First-principles data

formula	symmetry	case	expt.	theory	remark	average volume per atom [Å³/atom]
Hf₂Si₂PI	#99	-	-	PET-OMat-S (machine-learned potential)	-	19
MgCdZn₂O₄	#156	-	-	DFT (PBE)	-	13
Ti₂Mo₂CN₃	#44	-	-	r2SCAN meta-GGA	-	10
Ru₇Co	#123	-	-	MACE-MPA-0 (machine-learned potential)	-	14
GeSnO₄	#187	-	-	r2SCAN meta-GGA	-	24
Ga₂TaNbO₈	#119	-	-	MACE-MPA-0 (machine-learned potential)	-	11
Rb₂LiSbI₆	#225	-	-	r2SCAN meta-GGA	-	42
TaNbP₂	#8	-	-	DFT (PBE)	-	16
Y2Mn2O3S3	P-4m2	-	-	DFT (PBEsol)	-	16
rutile GeO2	P42/mnm	-3% uniaxial strain along [001]	unstrained GeO2 (P42/mnm): volume 9.20 Å³/atom (diffraction)	rigid-ion Morse (force field)	-	9
InGaAl₃P₅	#44	+1.2% equibiaxial strain in (010)	-	GFN1-xTB (tight binding)	-	23
Ta₄VN₅	#187	+0.8% equibiaxial strain in (0001)	-	r2SCAN meta-GGA	-	11
SnPtS₄	#10	-	-	PBE+D3(BJ)	-	20
AlB₃N₃Sb	#25	-	-	PBE+D3(BJ)	-	18
MoPt2-type VNi₂	-	P = 3 GPa	VNi2 (Immm) at ambient pressure: volume 11.57 Å³/atom (diffraction)	MEAM (force field)	doubtful: it relaxed to a cell whose proportions differ from the given one's by over 8%	12
GeGaInTe₄	#119	-	-	MACE-MPA-0 (machine-learned potential)	-	30
STO (SrTiO₃)	#74	-2.4% equibiaxial strain in (001)	unstrained SrTiO3 (Pm-3m): volume 11.91 Å³/atom (diffraction)	MACE-MPA-0 (machine-learned potential)	-	12
hexagonal Mg₂Ni	-	uniaxial [0001] strain of -3%	unstrained Mg2Ni (P6222): volume 17.17 Å³/atom (diffraction)	PET-OMat-S (machine-learned potential)	-	17
CdSiN₂	#160	-1% equibiaxial strain in (0001)	-	PET-MAD-S 1.6 (machine-learned potential)	-	12
TaVO5	Pmc21	-	TaVO5 (Pnma): volume 16.19 Å³/atom (diffraction)	PBEsol+U	-	16
Ti2CoCu	P4/mmm	-	-	EAM (force field)	-	14
Cu2V3TaO8	R-3m	-	-	PBE+U	-	12
CuAlPt2F12	P-1	-	-	optB88-vdW	-	12
MgLa2TiO6	P21/c	+2% uniaxial strain along [100]	unstrained MgLa2TiO6 (P21/c): volume 12.10 Å³/atom (diffraction)	DFT (PBE)	-	13